r²SCAN gives MgFeCo(001) (Imma, #74) an E$_{vac}$ − E$_F$ of 3.8 eV.
phonons alone in r2SCAN, at 300 K predicts that B2 ScAg has a r2SCAN electron mean free path at room temperature, including any spin-orbit correction of 5.0 nm and a phonon-limited electrical resistivity at room temperature of 20.42 μΩ cm.
r²SCAN gives Y$_3$ScS$_6$(010) (Pnnm, #58) an E$_{vac}$ − E$_{VBM}$ of 4.6 eV.
In experiments on BaSe3 (P-421m), the density is 5.52 g/cm³ (BaS3 type, X-ray powder diffraction). r2SCAN+rVV10 gives BaSe3 (P-421m) a ρ of 5.51 g/cc, a signed distance to the hull of all other phases (positive above) of -43 meV atom⁻¹ and an energy of cohesion of 3.85 eV atom⁻¹.
r2SCAN+rVV10 gives AgIn$_5$Se$_8$ (P-42m, #111) a formation energy of -0.6 eV atom⁻¹.
r²SCAN gives LiSrBS$_3$ (Pnma, #62) a ρ of 2.75 g/cc, a signed distance to the hull of all other phases (positive above) of -3 meV atom⁻¹ and an energy of cohesion of 4.51 eV atom⁻¹.
r²SCAN gives Th$_3$In$_2$C(100) (Cmmm, #65) a surface energy per unit area of 1.0 J/m².
a model fitted to full electron-phonon transport (PBEsol, on bands fitted to HSE06's) predicts that Cd3BeS4 (I-42m) has an optimized power factor S²σ for electron doping (directional mean, model calibrated on full matrix elements) of 4.0 μW/(cm K²).
a thermal average over PBEsol's bands (fitted to HSE06's) predicts that hexagonal InGaO$_3$ has an electron conductivity mass m*$_c$ from the HSE06 band structure of 0.247 m_e.
r2SCAN+rVV10 gives AlTe (P6$_3$/mmc, #194) a shear modulus μ of 16 GPa and a Young's modulus of elasticity of 39 GPa.
Measurements on ZnSiO3 (C2/c) find a volume of 11.05 Å³/atom (diffraction). r²SCAN predicts that clinopyroxene ZnSiO3 (C2/c) has an average volume per atom of 11 Å3/atom.
GGA-PBEsol gives Sr$_4$Rh$_3$C$_5$ (C2/m, #12) a formation energy of -0.1 eV atom⁻¹.
strained cells' levels (r2SCAN, without spin-orbit coupling) predicts that Bi$_4$In$_2$Se$_9$ (P-3c1, #165) has a hole deformation potential of 2.2 eV.
r²SCAN gives Co$_4$Al$_3$Ge (Pmmm, #47) a planar-surface α$_s$ of 49 %, a visible light transmission (VLT) at 10 nm film thickness of 30 %, a Q$_{LSP}$ (−ε′/ε″) at 532 nm of 0.00 and a reflectance R at λ = 532 nm of 44 %.
r2SCAN+U with the gap of HSE06, with independent particles predicts that LiCrTiO4 (P4322) has a film k at 248 nm of 0.14 and a thin-film refractive index (n) at λ = 248 nm of 2.39.
r²SCAN gives YbZn$_2$P$_2$ (P-3m1, #164) a magnetic moment of 0.0 μB/atom.
Eliashberg theory (on r2SCAN's linear response, with PBEsol's spin-orbit correction) predicts that Hf$_2$Pd$_3$Cu (P4mm, #99) has a Sommerfeld coefficient γ (r2SCAN, SOC-corrected where applicable) of 4.84 mJ/(mol K²), an anisotropic Eliashberg T$_c$ (r2SCAN, with any spin-orbit correction) of 0.0 K, an electron-phonon coupling parameter λ$_{el}$-ph of 0.154, an isotropic Eliashberg T$_c$ (r2SCAN, SOC-corrected where applicable) of 0.0 K, a λ × mean-squared phonon energy from r2SCAN (SOC correction included, if any) of 31 meV² and an Allen–Dynes logarithmic average frequency of 11.9 meV.
Experimentally, NiO (Fm-3m) has a volume of 9.12 Å³/atom (diffraction). r2SCAN+U predicts that NiO (Fm-3m, #225) has an average volume per atom of 9 Å3/atom.
r²SCAN predicts that Fe$_7$Ni$_3$(20-1) (C2/m, #12) has an E$_{vac}$ − E$_F$ of 4.4 eV.
r²SCAN predicts that CaCuBi (P63/mmc) has a magnetic moment of 0.0 μB/atom.
r2SCAN+rVV10 gives In$_3$AsSe$_3$ (Cm, #8) a lattice thermal conductivity along the most conductive direction at room temperature (BTE, r2SCAN) of 3.46 W m⁻¹ K⁻¹.
phonons alone in PBEsol, with the spins held in order, at 300 K gives Fe$_5$Co$_6$Al (Immm, #71) a phonon-limited electron mean free path at room temperature of 40.7 nm and a phonon-limited electrical resistivity at room temperature of 3.70 μΩ cm.
r²SCAN gives BaSi$_2$O$_5$ (Pnma, #62) a magnetic moment of 0.0 μB/atom.
r2SCAN+rVV10 predicts that PdAu$_3$(112) (I4/mmm, #139) has a surface energy per unit area of 1.4 J/m².